First-principles data

Crystal & Symmetry & Case & Theory & Remark & Result & measured \\
\hline
hexagonal Cu$_3$Ag$_2$Pt & P-6m2 & - & EAM (force field) & - & shear modulus (VRH average) 34.18 GPa; Young's modulus (Voigt–Reuss–Hill average) 92.90 GPa; C$_{11}$ 186.0 GPa; C$_{12}$ 114.5 GPa; C$_{13}$ 65.62 GPa; C$_{33}$ 146.9 GPa & - \\
trigonal Ti$_4$CSb$_2$P & P-3m1 & - & PET-OMat-S (machine-learned potential) & - & mean atomic volume 16.5 Å³/atom & - \\
tetragonal BeTe & P4$_2$/mnm & - & PET-OMAD-S (machine-learned potential) & - & mean atomic volume 23.2 Å³/atom & - \\
rhombohedral Al$_5$W & R32 & under uniaxial strain of +3.6% in the [1-100] direction & PET-MAD-S 1.6 (machine-learned potential) & - & E$_{strain}$ 9.083 meV atom⁻¹; axial stress under uniaxial loading (tensile positive) 5.096 GPa & - \\
cubic CuCa$_2$Si & Fm-3m & - & vdW-DF-cx & - & mean atomic volume 21.8 Å³/atom & - \\
CsRbLi4Br6 & C2/m & on the lattice of CsRbLi4Cl6 & r2SCAN meta-GGA & without LO-TO splitting & highest optical phonon frequency at Γ 415 1/cm & - \\
orthorhombic Ga$_2$NSb & Pmc2$_1$ & uniaxially strained by +2.4% along [100], zero transverse strain & DFT-LDA & - & electronic density of states near the Fermi level (within about 0.2 eV) 0.189 states/eV per atom & - \\
CsCaCuSe2 & Cmme & - & DFT-LDA & doubtful: it includes the strain energy of another functional's geometry & E$_{form}$ -1.10 eV/atom & - \\
SrAl2O4 & C2 & -0.75% biaxial strain in the (010) plane & rev-vdW-DF2 & - & calculated E$_{gap}$ 4.24 eV & unstrained SrAl2O4 (P21): band gap 6.5 eV \\
tetragonal BeK$_2$O$_2$ & I4/mmm & - & HSEsol & - & electron effective mass 0.50 m_0 & - \\
GaSe & Pnnm & - & r2SCAN meta-GGA & doubtful: two programs disagree under PBEsol & mean atomic volume 26.3 Å³/atom & GaSe (P63/mmc): volume 24.13 Å³/atom (diffraction) \\
rutile GeO$_2$ & P4$_2$/mnm & uniaxially strained by +2% along [110], zero transverse strain & DFT (PBEsol) & - & E$_{strain}$ 4.844 meV atom⁻¹; axial stress under uniaxial loading (tensile positive) 8.608 GPa & - \\
rhombohedral Ga$_2$In$_3$As$_2$P$_3$ & R3m & - & r2SCAN meta-GGA & - & electron effective mass 0.06 m_0 & - \\
monoclinic W$_2$NbTa & P2/m & - & r2SCAN+SOC & - & mean atomic volume 16.8 Å³/atom & - \\
rhombohedral AcCsTe$_2$ & R-3m & - & DFT (PBEsol) & - & total (electronic + ionic) dielectric constant 12.1 & - \\
rock-salt TiC & Fm-3m & - & HISS & - & electronic density of states near the Fermi level (within about 0.2 eV) 0.081 states/eV per atom & - \\
rhombohedral InPdAuLa & R3m & - & DFT (PBEsol) & - & ⟨ρλ⟩ (orientational average) 12.68 10⁻¹⁶ Ω m²; (ρλ)_ab 10.87 10⁻¹⁶ Ω m²; ρλ product along [001] 19.04 10⁻¹⁶ Ω m²; ν (Hill average) 0.347; polycrystalline longitudinal elastic wave velocity v$_l$ 3.373 km/s; transverse acoustic velocity v$_T$ in polycrystalline form 1.634 km/s & - \\
In5AlN6 & P31m & - & HSE06 hybrid DFT & - & calculated lowest direct band-gap energy E$_{dir}$ 1.326 eV & - \\
tetragonal PtHfGe$_2$ & P4/nmm & - & mBEEF & - & electronic density of states near the Fermi level (within about 0.2 eV) 0.465 states/eV per atom & - \\
monoclinic Al$_2$Ag$_2$SSe$_3$ & C2 & - & HSE06 hybrid DFT & - & calculated E$_{gap}$ 2.49 eV & - \\
orthorhombic Sr$_3$GeO & Imma & - & HSE06 hybrid DFT & without LO-TO splitting & highest optical phonon frequency at Γ 343 1/cm & - \\
monoclinic HfRb$_2$Br$_4$I$_2$ & C2/m & - & HSE06 hybrid DFT & doubtful & m$_h$* (harmonic average over directions) 2.115 m_0 & - \\
hexagonal CdBaOPo & P6$_3$mc & ε$_{biax}$ = +1.5% in the (10-10) plane & DFT (PBEsol) & without LO-TO splitting & highest optical phonon frequency at Γ 477 1/cm & - \\
trigonal BSe & P-3m1 & - & HSE06 hybrid DFT & doubtful: it includes the strain energy of another functional's geometry & E$_{form}$ -0.22 eV/atom & - \\